First-principles data

- NaMnCl3 in R-3, +3% biaxial strain in the (11-20) plane, other dimensions held: HSE theoretical band-gap energy 5.01 eV
- Cu2NiCa in R3m, rhombohedral: HSE theoretical band-gap energy 0.00 eV
- ordered Hg0.5Mg0.5S in P3m1, trigonal: LDA theoretical band-gap energy 0.76 eV
- MnZr3O in Pm-3m, cubic, -2% uniaxial deformation along [110]: HSE theoretical band-gap energy 0.00 eV
- BiGaTe2 in C2/m, monoclinic: HSE theoretical band-gap energy 0.47 eV
- CaPbF4 in I41/amd, tetragonal: LDA theoretical band-gap energy 4.53 eV
- PbSi7C2Ge6 in Imm2, orthorhombic: r²SCAN theoretical band-gap energy 0.00 eV
- ZnCuCa4 in P4/mmm, tetragonal, constrained to the Ca4AuZn lattice: HSEsol theoretical band-gap energy 0.00 eV
- Au2EuSrP2 in Imm2, orthorhombic: HSE theoretical band-gap energy 0.00 eV
- AlB2-type NbB2: HISS theoretical band-gap energy 0.00 eV; vs observed: band gap 0 eV (a metal, no gap)
- SnIn2Cu2 in P-3m1, trigonal, constrained to the Rh2In2Sn lattice: GGA-PBEsol theoretical band-gap energy 0.00 eV
- ScAs3Se6 in R3m: evGW0@r2SCAN theoretical band-gap energy 1.06 eV
- Zn2AuAgZr2 in P-6m2, hexagonal, at 2.5 GPa: HISS theoretical band-gap energy 0.00 eV
- BiTl3Se3 in R3m, rhombohedral: LDA theoretical band-gap energy 0.65 eV
- RhBiI6 in C2, monoclinic, -0.75% uniaxial deformation along [100]: rVV10 theoretical band-gap energy 0.87 eV
- Nb4CN3 in P2/m, monoclinic: GGA-PBEsol theoretical band-gap energy 0.00 eV